Computed values

Ba3RhAs [P3m1] | r²SCAN | enthalpy of formation: -0.71 eV/atom
LaGeTe [I4/mmm] | r²SCAN+rVV10 | enthalpy of formation: -1.10 eV/atom
Ca6RuPt2 [P-62m] | r²SCAN | enthalpy of formation: -0.45 eV/atom
ordered Na0.5Li1.5O [P-4m2] | r²SCAN | enthalpy of formation: -1.71 eV/atom
cubic perovskite CsCaF3 [Pm-3m] | r²SCAN | enthalpy of formation: -3.74 eV/atom
ThSnCl6 [P-6] | r²SCAN+rVV10 | enthalpy of formation: -2.07 eV/atom
BaLuScTe4 [Pnma] | r²SCAN+rVV10 | enthalpy of formation: -1.71 eV/atom
CdTh(AsO4)2 [I-4m2] | r²SCAN+rVV10 | enthalpy of formation: -2.17 eV/atom
TbNi2B6 [Immm] | r²SCAN | enthalpy of formation: -0.41 eV/atom
tetragonal yttrium oxide chloride [P4/nmm] | optB86b-vdW | enthalpy of formation: -3.35 eV/atom [experimental value: formation enthalpy = -1005 kJ/mol (powder, 298 K, solution calorimetry in 4 N HCl)]
KBi2CuS4 [Cmc2_1] | r²SCAN | enthalpy of formation: -0.65 eV/atom
BaSr2S3 [I4/mmm] | r²SCAN | enthalpy of formation: -2.43 eV/atom
La6Ni4RuAl3Sn [P-6m2] | r²SCAN | enthalpy of formation: -0.53 eV/atom
Ca2AlAsO6 [Fm-3m] | r²SCAN+rVV10 | enthalpy of formation: -2.77 eV/atom
KPbOF [P4/nmm] | r²SCAN+rVV10 | enthalpy of formation: -2.02 eV/atom
YAl3C3 [P-31m] | r²SCAN | enthalpy of formation: -0.28 eV/atom
ThHgSn4 [P4/mmm] | r²SCAN+rVV10 | enthalpy of formation: -0.24 eV/atom
EuSi2F [R-3m] | r²SCAN | enthalpy of formation: -1.65 eV/atom
UPt3 [R-3m] | r²SCAN | enthalpy of formation: -0.88 eV/atom
Ni4AuIn [F-43m] | PBE | enthalpy of formation: 0.00 eV/atom
alpha-VIr [Cmmm] | r²SCAN+rVV10 | enthalpy of formation: -0.60 eV/atom
HgTh(AsO4)2 [I-4m2] | r²SCAN+rVV10 | enthalpy of formation: -1.97 eV/atom
B2 neptunium monotelluride | r²SCAN+rVV10 | enthalpy of formation: -1.22 eV/atom
Ir5SiSb2 [I4/mcm] | r²SCAN | enthalpy of formation: 0.14 eV/atom
Zr2AlGe [Amm2] | r²SCAN | enthalpy of formation: -0.77 eV/atom
AuPo [C2/m] | r²SCAN+rVV10 | enthalpy of formation: 0.01 eV/atom
CeLu3N4 [Pm-3m] | PBE | enthalpy of formation: -1.64 eV/atom
NdRh4B4 [P4_2/nmc] | r²SCAN | enthalpy of formation: -0.60 eV/atom
YNiSn [Pnma] | PBE | enthalpy of formation: -0.69 eV/atom
KNa2Sc2O4F [R-3m] | BEEF-vdW | enthalpy of formation: -2.85 eV/atom
alpha-potassium hydrogen fluoride [I4/mcm] | r²SCAN+rVV10 | enthalpy of formation: -2.46 eV/atom [experimental value: formation enthalpy = -920.1 kJ/mol (tetragonal, 298 K)]
Ti2IrGa8 [P4/mmm] | r²SCAN | enthalpy of formation: -0.37 eV/atom